First-principles data

crystal  symmetry  functional  formation energy [eV per atom]  experiment
monoclinic Br3In  C2/m  r2SCAN+rVV10  -1.01  formation enthalpy -428.9 kJ/mol (298.15 K)
tetragonal CoF2  P4_2/mnm  r2SCAN+rVV10  -2.26  formation enthalpy -666 kJ/mol (tetragonal)
monoclinic BLiO3Sr  P2_1/c  vdW-DF2  -2.96  -
trigonal BaCu2GeS4  P3_121  MS2  -0.85  -
goslarite (ZnSO4·7H2O)  -  HSEsol  -1.25  formation enthalpy -735.6 kcal/mol for ZnSO4(H2O)7 (goslarite, 298 K)
bowieite (Rh2S3)  -  SCAN  -0.65  formation enthalpy -260 kJ/mol, or -0.54 eV/atom (298 K, thermochemical tables)
Y3Sc2Al3O12  Ia-3d  r2SCAN0  -3.79  -
cubic Laves phase Al2La  -  RPBE  -0.49  formation enthalpy -150.7 kJ/mol